DFT results

We ran isotropic Eliashberg theory in r2SCAN on PtBaSi3 (I4mm, no. 107) and found that its superconducting critical temperature Tc from the isotropic Eliashberg equations is 2.2 K. As measured, it has a superconducting temperature of 2.25 K (on a polycrystal). When PdH (palladium monohydride) (P6_3mc, no. 186) is calculated with isotropic Eliashberg theory in PBEsol, the superconducting critical temperature Tc from the isotropic Eliashberg equations is 4.1 K. In experiments on PdH (Fm-3m), the superconducting temperature is 9 K (approximate, H/Pd about 1). When ZrYN2 (I4_1/amd, no. 141) is calculated with isotropic Eliashberg theory in PBEsol, the superconducting critical temperature Tc from the isotropic Eliashberg equations is 3.7 K. When Rh6YSi4 (P-6m2, no. 187) is calculated with isotropic Eliashberg theory in PBEsol, the superconducting critical temperature Tc from the isotropic Eliashberg equations is 0.0 K. We ran isotropic Eliashberg theory in PBEsol on PdCaBN (P4/nmm, no. 129) and found that its superconducting critical temperature Tc from the isotropic Eliashberg equations is 0.2 K. When LiPd2H2 (I4/mmm) is calculated with isotropic Eliashberg theory in r2SCAN, the superconducting critical temperature Tc from the isotropic Eliashberg equations is 1.4 K. We ran isotropic Eliashberg theory in PBEsol on ZrRuBi (F-43m) and found that its superconducting critical temperature Tc from the isotropic Eliashberg equations is 4.9 K. When Pd2YCa (Fm-3m, no. 225) is calculated with isotropic Eliashberg theory in PBEsol, the superconducting critical temperature Tc from the isotropic Eliashberg equations is 0.0 K. When Zr4PtCu (I422) is calculated with isotropic Eliashberg theory in PBEsol, the superconducting critical temperature Tc from the isotropic Eliashberg equations is 2.0 K. We ran isotropic Eliashberg theory in PBEsol on GaSc3O (Pm-3m, no. 221) and found that its superconducting critical temperature Tc from the isotropic Eliashberg equations is 0.0 K. We ran isotropic Eliashberg theory in PBEsol on Au2Ra (P6/mmm, no. 191) and found that its superconducting critical temperature Tc from the isotropic Eliashberg equations is 0.0 K. We ran isotropic Eliashberg theory in PBEsol on Zr4BSe3 (R3m, no. 160) and found that its superconducting critical temperature Tc from the isotropic Eliashberg equations is 0.2 K.